Computed values

| formula | space group | system | functional | result | observed |
|---|---|---|---|---|---|
| Ba₃Sn₃Bi₄ | P2₁/m, #11 | - | r²SCAN | volume 38 A^3/atom | - |
| TiCr₃Al₂ | P3̄m1, #164 | (011̄2)-oriented surface | r²SCAN | electron work function 4.6 eV | - |
| Be₂CON₂ | P6₃/mmc, #194 | - | r2SCAN+rVV10 | formation energy -1.4 eV atom⁻¹ | - |
| K₂O (potassium oxide) | P4₂/mnm, #136 | - | r²SCAN | total magnetic moment per atom 0.0 μB per atom | - |
| CoMnIn₂O₆ | Pm, #6 | - | r2SCAN+U | volume 11 A^3/atom | - |
| chalcopyrite copper gallium sulfide | - | - | an optimally tuned hybrid (PBE-based) | tuned amount of Fock exchange in the short range 25.1 %; spread of the Wannier function used for tuning 3.79 Å² | - |
| Sr₅VSb₄ | R3, #146 | - | r²SCAN | formation energy -1.1 eV atom⁻¹ | - |
| ZrGe₃ | Pmma, #51 | - | r²SCAN | total magnetic moment per atom 0.0 μB per atom | - |
| Ra₅Pb₂Te₄ | R3̄m, #166 | - | r2SCAN with spin-orbit coupling | band gap calculated with r2SCAN including spin-orbit coupling 0.45 eV | - |
| LaAg | Cmcm | - | r²SCAN | volume 29 A^3/atom | LaAg (Pm-3m): volume = 26.58 Å³/atom (diffraction) |
| SbTeBr | Pnma | (102) surface | r2SCAN+rVV10 | surface energy 0.2 J/m2 | - |
| AcTiO₃ | Pm3̄m, #221 | - | r²SCAN | largest site-resolved magnetic moment 0.33 Bohr magnetons; saturation magnetisation μ_0M_s 0.00 T; abs(P(EF)) 0.00 %; magnetic energy difference ΔE = E_other − EFM (lowest-energy other order) -8 meV per magnetic atom | - |